Computed values

We ran SevenNet-0 (machine-learned potential) on PdO [No. 131] (on the lattice of NiO) (remark: without LO-TO splitting) and found that its highest-frequency Γ mode without LO–TO splitting is 662 cm⁻¹.
We ran PBE on WC-type NbN [No. 187] (remark: without LO-TO splitting) and found that its highest-frequency Γ mode without LO–TO splitting is 523 cm⁻¹.
We ran MACE-MPA-0 (machine-learned potential) on Zn2CuO3 [No. 156] (remark: without LO-TO splitting) and found that its highest-frequency Γ mode without LO–TO splitting is 461 cm⁻¹.
When MnCrO4 [No. 65] is calculated with SevenNet-0 (machine-learned potential) (remark: without LO-TO splitting), the highest-frequency Γ mode without LO–TO splitting is 639 cm⁻¹.
We ran MACE-MPA-0 (machine-learned potential) on TiSi2GeO8 [P-1] (remark: without LO-TO splitting) and found that its highest-frequency Γ mode without LO–TO splitting is 854 cm⁻¹.
When LuLaO3 [No. 156] (at 8 GPa) is calculated with PBE (remark: without LO-TO splitting), the highest-frequency Γ mode without LO–TO splitting is 535 cm⁻¹.
We ran PBE on anatase HfO2 (-1% biaxial strain in the (001) plane) (remark: without LO-TO splitting) and found that its highest-frequency Γ mode without LO–TO splitting is 660 cm⁻¹. In the lab, unstrained HfO2 (P21/c) shows a highest zone-centre phonon of 773 cm⁻¹ (Raman scattering).
We ran PET-OMat-S (machine-learned potential) on hcp Rh [P63/mmc] (at 4.5 GPa) (remark: without LO-TO splitting) and found that its highest-frequency Γ mode without LO–TO splitting is 245 cm⁻¹.
We ran rVV10 on hexagonal GeSb4Te7 [P-3m1] (remark: without LO-TO splitting) and found that its highest-frequency Γ mode without LO–TO splitting is 159 cm⁻¹.
When AuSb2 [No. 205] is calculated with PET-MAD-S 1.6 (machine-learned potential) (remark: without LO-TO splitting), the highest-frequency Γ mode without LO–TO splitting is 152 cm⁻¹.
When GaPb2SbO6 [No. 123] is calculated with MACE-MPA-0 (machine-learned potential) (remark: without LO-TO splitting), the highest-frequency Γ mode without LO–TO splitting is 675 cm⁻¹.
We ran PBE on GaInP2 [No. 156] (+1.6% biaxial strain in the (0001) plane, other dimensions held) (remark: without LO-TO splitting) and found that its highest-frequency Γ mode without LO–TO splitting is 328 cm⁻¹. In experiments on unstrained GaInP2 (alloy, F-43m), the highest zone-centre phonon is 372 cm⁻¹ (infrared transmission).
We ran SevenNet-l3i5 (machine-learned potential) on Pb2SbNbO6 [No. 25] (remark: without LO-TO splitting) and found that its highest-frequency Γ mode without LO–TO splitting is 805 cm⁻¹.
When TiHfO4 [No. 119] (+1.6% biaxial strain in the (001) plane) is calculated with MACE-MPA-0 (machine-learned potential) (remark: without LO-TO splitting), the highest-frequency Γ mode without LO–TO splitting is 571 cm⁻¹.
When V2ZrSi2 [I4/mmm] is calculated with PBEsol (remark: without LO-TO splitting), the highest-frequency Γ mode without LO–TO splitting is 510 cm⁻¹.
When LiNaBr2 [No. 123] is calculated with PET-MAD-S 1.6 (machine-learned potential) (remark: without LO-TO splitting), the highest-frequency Γ mode without LO–TO splitting is 188 cm⁻¹.